Simulation summary

According to PET-OMAD-S (machine-learned potential), orthorhombic hafnium niobium vanadium carbide (HfNbV₂C₄) [Pmm2, No. 25] (remark: without LO-TO splitting) has a maximum zone-center phonon frequency (no LO-TO splitting) of 699 cm^-1. At the r2SCAN level, niobium iron antimonide half-Heusler ((001) biaxial strain, ε = -3%) shows a calculated minimum direct energy gap of 1.347 eV. According to r2SCAN, monoclinic In₂AlPSb₂ [Cm, No. 8] (at p = 4 GPa) (remark: without LO-TO splitting) has a maximum zone-center phonon frequency (no LO-TO splitting) of 442 cm^-1. According to SevenNet-l3i5 (machine-learned potential), rhombohedral Hf₂WAl₃ intermetallic [R3̄m, No. 166] has a B0 of 110 GPa. When MgGeO3 (Pbca) is measured, the optical gap is 5.68 eV (polycrystal, 295 K, diffuse reflectance). At the DD-RSH-CAM level, ilmenite-type magnesium metagermanate [R3̄, No. 148] shows a calculated bandgap of 7.34 eV. According to rVV10, monoclinic zirconium titanium telluride (ZrTiTe₄) [P2/m, No. 10] ((100) biaxial strain, ε = +2.4%) has a volume per atom of 30.6 Å³/atom. At the BEEF-vdW level, CdNbPd2 [P4/mmm] shows a softest optical mode frequency at q = 0 (negative if unstable) of 88.40 cm^-1. According to r2SCAN, tetragonal BaAgGa₃ intermetallic [I4̄m2, No. 119] has a softest optical mode frequency at q = 0 (negative if unstable) of 53.78 cm^-1.